Simulation summary

Ti7Ag3Al4 in P4mm, #99 by DFT-PBE -> calculated bandgap energy 0.00 eV
Au in C2/m, #12 by DFT-PBE -> cell length a 4.585 angstrom, unit-cell parameter b 3.409 angstrom, unit-cell edge length c 2.919 angstrom, ρ_calc 18.05 g/cc, average nearest-neighbor distance 2.857 angstrom, conventional unit-cell parameter β 127.4 deg [observed: Au (ccp, Fm-3m): density 19.32 g/cm³ (293 K)]
zinc-blende SiGe in F-43m, #216 by GW (G0W0 from PBE) -> calculated bandgap energy 1.01 eV [observed: Si0.5Ge0.5 (alloy, amorphous): optical gap 1.45 eV (film, hydrogenated a-Si,Ge:H, about 50 at.% Ge, glow discharge, Tauc plot)]
RbRu2Ge2 in Fddd, #70, (100)-plane biaxial strain: +1% by PET-MAD-S 1.6 (machine-learned potential) -> volume per atom 21.9 Å^3/atom
RuCoNi2Si8 in R3m, #160, P = 6 GPa by DFT-PBEsol -> volume per atom 12.8 Å^3/atom
AgCu5Sb2 in Amm2 by RPBE -> density of states within about 0.2 eV of the Fermi energy 0.251 states/eV per atom
cubic perovskite SrNbO3 in Pm-3m by DFT (LDA) (remark: doubtful) -> density of states within about 0.2 eV of the Fermi energy 0.227 states/eV per atom
Pt3CoGeSi3 in Pm, #6, (001)-plane biaxial strain: -0.5% by DFT-PBEsol -> density of states within about 0.2 eV of the Fermi energy 0.280 states/eV per atom, total energy per atom referenced to zero strain 0.745 meV per atom, mean in-plane stress (negative in compression) -1.581 GPa
ZrSi in Cmcm, #63 by DFT-PBE -> ρ_calc 4.791 g/cc, average nearest-neighbor distance 2.753 angstrom, cell length a 3.741 angstrom, unit-cell parameter b 6.466 angstrom, unit-cell edge length c 6.838 angstrom, avg. NN distance at the Zr site (10 neighbors) 3.082 angstrom [observed: a = 3.764, b = 9.917, c = 3.748 Å (diffraction, on the paper's own axes); ZrSi (B27 orthorhombic, Pnma): density 5.56 g/cm³]
Pb2SSe in P2/m, #10, under biaxial strain of +2% in the (010) plane, other dimensions fixed by PET-MAD-S 1.6 (machine-learned potential) -> minimum optical phonon frequency ω_min at the Γ point (imaginary modes negative) -53.28 1/cm
TiRh2CuAl8 in Cmmm, #65, uniaxial [001] strain of +3% by DFT-PBE -> cell length a 5.421 angstrom, unit-cell parameter b 8.883 angstrom, unit-cell edge length c 9.080 angstrom, ρ_calc 4.049 g/cc, average nearest-neighbor distance 2.609 angstrom, shortest bond length from Rh to its first coordination sphere 2.602 angstrom
SnSi7 in Pm, on the lattice of GeSi7 by PET-OMat-S (machine-learned potential) -> G_VRH 50.72 GPa, VRH Young's modulus 130.1 GPa
InScMn2O6 in P-3m1, #164 by DFT (LDA) -> magnetic moment 0.76 μB/atom
rock-salt SrTe, under biaxial strain of -3.6% in the (111) plane, other dimensions fixed by DFT-r2SCAN -> ⟨ε_∞⟩ 5.728, static refractive index n(0) averaged over directions 2.393, Δn (n_e − n_o) 0.009 [observed: unstrained SrTe (Fm-3m): refractive index 2.408 (at 589 nm)]
FeCoNi2 in C2/m, #12 by DFT (LDA) -> avg. Fermi velocity v_F 2.598 10⁵ m/s, spin polarization near E_F -47.09 %, highest spin moment of any atom 2.239 μB
Sr6SiN2S in P4/mmm, #123 by PET-MAD-S 1.6 (machine-learned potential) -> G_VRH 28.56 GPa, VRH Young's modulus 72.37 GPa, elastic stiffness constant C11 100.2 GPa, elastic stiffness constant C12 30.48 GPa, elastic stiffness constant C13 25.19 GPa, elastic stiffness constant C33 104.0 GPa
Y2CoZn4Pb4 in Pmm2, #25, (010)-plane biaxial strain: +1% by DFT-PBE -> maximum first-shell bond length around lead 3.547 angstrom, strain along the (010) plane normal -0.867 %
Cd2STe in P3m1, #156 by DFT (LDA) (remark: without LO-TO splitting) -> highest-frequency Γ mode without LO–TO splitting 266 1/cm
TaSi2C3 in P3m1, #156 by PET-MAD-S 1.6 (machine-learned potential) -> volume per atom 11.6 Å^3/atom
Na2Au2TeSe in P4mm, #99, P = 1 GPa by DFT-PBEsol -> volume strain ε_V -2.465 %
Ta2Nb3C5 in Immm, #71, uniaxial [100] strain of +1.5% by DFT-r2SCAN -> density of states within about 0.2 eV of the Fermi energy 0.340 states/eV per atom, total energy per atom referenced to zero strain 4.011 meV per atom, longitudinal stress in uniaxial tension (+) or compression (−) 7.666 GPa
MgIr2O4 in Fd-3m, +2% biaxial strain in the (001) plane by mBJ -> calculated minimum vertical band gap 2.484 eV
RbTiSSe in Pmm2 by DFT-HSE06 -> magnetic moment 0.25 μB/atom
Hg2Nb2O7 in Fd-3m, -0.5% biaxial strain in the (001) plane by DFT-PBE (remark: doubtful: it includes the strain energy of another functional's geometry) -> total energy per atom referenced to zero strain 3.356 meV per atom
B6N3AsP2 in P31m by DFT (LDA) -> formation energy -0.30 eV/atom
La2FeCoO6 in C2/m, #12 by DFT-PBEsol -> density of states within about 0.4 eV of the Fermi energy 0.538 states/eV per atom, spin polarization near E_F -52.35 %, highest spin moment of any atom 2.708 μB
WSiC2 in P3m1 by DFT-r2SCAN (remark: doubtful: it includes the strain energy of another functional's geometry) -> formation energy 0.20 eV/atom
GeTiO4 in P-42_1m, #113 by DFT-PBE -> conduction-band effective mass 1.45 m0
InAl2Sb3 in P3m1 by DFT-PBEsol -> calculated minimum vertical band gap 0.653 eV
BaSrHf2O6 in P4/mmm, #123, (001)-plane biaxial strain: -0.75% by PET-OMAD-S (machine-learned potential) -> volume per atom 13.9 Å^3/atom
TiSiO4 in P2, #3, uniaxial [001] strain of +1.5% by DFT-HSE06 -> calculated bandgap energy 5.77 eV
Ti2CTe2 in I4/mmm, #139, P = 6 GPa by r2SCAN+D3(BJ) -> volume per atom 19.9 Å^3/atom